At the HSE06@PBE level, rhombohedral Sn$_3$S$_2$Se$_4$ [R3, rhombohedral] shows a theoretical band gap E$_g$ of 1.26 eV.

At the PBE level, Ge2Pb5C [Pm] shows a heat of formation of 0.48 eV/atom.

According to LDA, tetragonal Mg$_2$ZnO$_3$ [I4/mmm, tetragonal] (uniaxial strain ∥ [100]: -0.8%) has a softest optical mode frequency at q = 0 (negative if unstable) of 169.0 cm^-1.

According to r2SCAN, orthorhombic NbWMoSi$_6$ [Fmm2, orthorhombic] has a lattice parameter along the a axis of 4.568 Å, a b-axis lattice constant of 7.926 Å, a unit-cell parameter c of 13.70 Å, a calculated density of 7.245 g cm⁻³, a ⟨d$_{NN}$⟩ of 2.618 Å and a minimum first-shell coordination distance d$_{min}$ of Nb of 2.636 Å.

At the PBE+D3(BJ) level, trigonal ZrNbSe$_4$ [P$\bar{3}$m1, trigonal] shows a heat of formation of -1.05 eV/atom.

At the MACE-MPA-0 (machine-learned potential) level, Mn3SnN [R-3m] (+2.4% biaxial strain in the (0001) plane) (remark: doubtful) shows an elastic strain energy of 8.062 meV/atom and a mean in-plane normal stress in the tension-positive convention of 4.232 GPa.

At the HSE06 level, a sheet of Mo$_3$S$_4$Se$_2$ shows a theoretical minimum direct band gap of 2.071 eV.

At the PBE level, Co2FeSi [Fm-3m] shows a cell volume per atom of 11.1 Å^3/atom.

According to r2SCAN+D3(BJ), wurtzite CuI [P63mc] has a VRH shear modulus G of 15.45 GPa, a Hill-averaged Young's modulus of 41.82 GPa, a C$_{11}$ of 68.27 GPa, a C$_{12}$ of 41.39 GPa and a C$_{13}$ of 29.27 GPa.

At the r2SCAN+rVV10 level, rhombohedral As$_2$Te$_2$S [R3m, rhombohedral] shows a cell volume per atom of 25.1 Å^3/atom.

At the PBE level, Rh2S3 [R-3c] shows a cell volume per atom of 16.5 Å^3/atom. Experiment gives Rh2S3 (Pbcn) a volume of 15.54 Å³/atom (diffraction).

At the RPBE level, Nb [Im-3m] shows a K$_0$ of 166 GPa. When Nb (Im-3m) is measured, the bulk modulus is 170.3 GPa (bcc).

According to PET-OMat-S (machine-learned potential), rhombohedral Co$_3$PdSi$_4$ [R3, rhombohedral] has a VRH shear modulus G of 82.62 GPa, a Hill-averaged Young's modulus of 217.8 GPa, a C$_{11}$ of 311.3 GPa, a C$_{12}$ of 140.9 GPa, a C$_{13}$ of 139.9 GPa and a C$_{33}$ of 331.2 GPa.

At the SevenNet-0 (machine-learned potential) level, hexagonal ZrCo$_6$Ge$_6$ [P6/mmm, hexagonal] shows a heat of formation of -0.36 eV/atom.

According to PBEsol, HgZn2Se3 [Immm] (at 5 GPa) has a maximum first-shell bond length around selenium of 2.793 Å and a relative volume variation of -5.498 %.

At the GW (G₀W₀@PBE) level, HfZrO4 [P-4m2] shows a theoretical minimum direct band gap of 5.946 eV.

According to PBE, MgZn2O3 [Imm2] (+1% biaxial strain in the (001) plane) has a lattice parameter along the a axis of 3.310 Å, a b-axis lattice constant of 9.897 Å, a unit-cell parameter c of 4.529 Å, a calculated density of 4.545 g cm⁻³, a ⟨d$_{NN}$⟩ of 1.994 Å and a minimum first-shell coordination distance d$_{min}$ of Mg of 1.984 Å.

At the rev-vdW-DF2 level, rhombohedral ordered InAl$_{0.5}$Ga$_{0.5}$O$_3$ [R$\bar{3}$, rhombohedral] (under 15 GPa) shows a conduction-band effective mass of 0.25 m_e.

At the PBEsol+D3 level, MgZnSi2N4 [P21] (+0.75% biaxial strain in the (001) plane) shows a theoretical band gap E$_g$ of 3.73 eV.

According to LDA, a sheet of VPBr (remark: doubtful: the smearing may have much effect on the result) has a net magnetic moment μ of 0.00 μB/atom.

At the PBE+D3 level, trigonal ordered Hg$_{0.5}$Zn$_{0.5}$Te [P3m1, trigonal] (P3m1 configuration, 17% heteroatomic pairs) (remark: doubtful: it includes the strain energy of another functional's geometry) shows a heat of formation of -0.22 eV/atom.

At the PBE level, L10 NiFe (uniaxial strain ∥ [001]: -0.75%) shows a mean transverse normal strain of 0.248 %.

According to PBE, Na2V3Cl8 [R-3m] (remark: not the ground state) has a theoretical band gap E$_g$ of 1.19 eV.

At the LDA level, hexagonal ordered Cd$_{0.5}$Hg$_{0.5}$Te [P$\bar{6}$m2, hexagonal] (under 0.5 GPa) shows a cell volume per atom of 32.2 Å^3/atom.

At the r2SCAN level, tetragonal zirconium(IV) oxide shows a calculated density of 6.036 g cm⁻³, a ⟨d$_{NN}$⟩ of 2.074 Å, a lattice parameter along the a axis of 3.601 Å and a mean distance d$_{avg}$ of the 4 nearest atoms from the Zr site of 2.074 Å. Measurements on it find a density of 6.1 g/cm³ (tetragonal) and a = 5.11 Å (tetragonal, face-centred fluorite-type cell).

According to LAK, tetragonal ordered Sr$_{0.5}$Ca$_{0.5}$MnBi$_2$ [P4mm, tetragonal] (remark: not the ground state) has a spin polarisation of the electronic states near the Fermi level of -22.84 % and a largest atomic spin magnetic moment of 4.208 μ_B.

At the PET-OMAD-S (machine-learned potential) level, tetragonal ordered Si$_{0.5}$Sn$_{0.5}$ [I$\bar{4}$m2, tetragonal] (under 6 GPa) shows a cell volume per atom of 19.7 Å^3/atom.

According to PBE+D3(BJ), GeSSe [P3m1] (-2.4% biaxial strain in the (0001) plane) has a cell volume per atom of 20.1 Å^3/atom.

According to LAK, tetragonal ordered BaTi$_{0.5}$Zr$_{0.5}$O$_3$ [P4/mmm, tetragonal] (uniaxial strain ∥ [100]: -1%) has a directional harmonic mean hole mass ⟨1/m$_h$*⟩⁻¹ of 1.389 m_e.

At the r2SCAN level, HfV2TiSi8 [Cm] shows a cell volume per atom of 14.1 Å^3/atom.

At the PBE level, orthorhombic ZrCr$_6$Ga$_6$ [Immm, orthorhombic] shows a heat of formation of -0.12 eV/atom.

According to SCAN, monoclinic KSbS$_2$ [C2/c, monoclinic] (under +3.38% shear between [001] and [010]) has a conduction-band effective mass of 0.49 m_e.